Computed values

Formula  Symmetry  Case  Method  Remark  Result  expt.
Pt3TeO6  R3, No. 146  -  PBEsol  -  enthalpy of formation -0.27 eV per atom  -
MnFePt6  P4/mmm, No. 123  -  PET-OMat-S (machine-learned potential)  -  elastic modulus C44 102.4 GPa  -
Cd3SSe2  P-3m1, No. 164  -  LDA  -  enthalpy of formation -0.49 eV per atom  -
PtSi  Pm-3m, No. 221  cell parameters taken from CoSi  r2SCAN  -  computed band gap Eg 0.00 eV  unstrained PtSi (B31, Pnma): band gap = 0 eV (a metal, no gap)
2H-SnS2  P-3m1, No. 164  under biaxial strain of -0.5% in the (0001) plane  GW (G0W0@PBE)  -  computed direct band gap 2.698 eV  unstrained SnS2 (CdI2 type, P-3m1): smallest direct gap = 2.88 eV (single crystal, forbidden direct transitions, optical absorption)
CaPbNb2O6  P4/mmm  -  LDA  -  volume 12.6 Å3/atom  -
HfSiO4  P6_3mc, No. 186  -  LDA+U  -  computed direct band gap 5.349 eV  -
PbB2SnO6  R-3  -  PBEsol  -  computed band gap Eg 3.07 eV  -
CdCuV2O7  C2, No. 5  -  LDA  doubtful  ⟨dNN⟩ 1.752 Å; a-axis length 6.427 Å; unit-cell parameter b 8.553 Å; c-axis length 4.899 Å; mean bond length between the Cu site and its 6 nearest neighbours 2.042 Å  -
Pt3Zn3Sn2  P-6m2, No. 187  under biaxial strain of -1.5% in the (0001) plane  PBEsol  -  volume 16.3 Å3/atom  -
GeSiN2O  Cm, No. 8  under biaxial strain of -1.5% in the (001) plane  MACE-MPA-0 (machine-learned potential)  -  volume 12.8 Å3/atom  -
HfNI  -  2D slab, in-plane εxx = εyy = +1%  HSEsol  -  ionization energy 5.75 eV  -
Ga4Te2SeS  -  sheet, -1% uniaxial strain along a shortest lattice vector  PBEsol  -  in-plane lateral strain 0.222 %  -
LiBa3VO6  R-3c, No. 167  -  PBE+U  -  volume 15.5 Å3/atom  -
cubic PbVO3  Pm-3m, No. 221  -  SCAN  doubtful  total magnetic moment per atom 0.20 μ_B/atom  -
Mg4I5Br3  -  2D slab, in-plane εxx = εyy = +4.5%  HSE06@PBE  -  computed band gap Eg 4.71 eV  -
SrSnO3  Imma, No. 74  under biaxial strain of -1.5% in the (001) plane  rigid-ion Morse (force field)  without LO-TO splitting  highest Γ-point phonon frequency 881 1/cm  -
tetrataenite (NiFe)  -  -  rSCAN  -  total magnetic moment per atom 1.73 μ_B/atom  Fe0.5Ni0.5 (alloy, Fm-3m): saturation moment per atom = 1.65 μB (magnetisation)
MnFeNi2  Pmm2  -3.6% uniaxial strain along [100]  PBEsol  doubtful  density of states N(E) averaged over approximately EF ± 0.4 eV 1.197 states/eV per atom; degree of spin polarisation around EF 2.31 %; maximum atom-resolved spin moment 2.337 μB; ΔE vs. the undeformed cell 12.85 meV/atom; uniaxial tensile stress (negative in compression) -12.87 GPa  -
Sn3Si3C4Ge2  P3m1, No. 156  at 5 gigapascals  PBE  -  volumetric strain -4.791 %  -
Ba2CoTaO6  P4/mmm  -  HSE03  -  total magnetic moment per atom 0.27 μ_B/atom  -
In6Ga6TeS2Se9  P31m, No. 157  under biaxial strain of +1.2% in the (0001) plane  PBE+D3(BJ)  -  ΔE vs. the undeformed cell 1.936 meV/atom; ⟨σ∥⟩ (tension positive) 1.049 GPa  -
Al2SnO5  Pnma, No. 62  -  PBEsol  -  enthalpy of formation -2.44 eV per atom  -
K2NaAlF6  Fm-3m  +0.75% biaxial strain in the (111) plane  PBE+D3  doubtful  directional harmonic mean hole mass ⟨1/mh*⟩⁻¹ 4.020 m0  -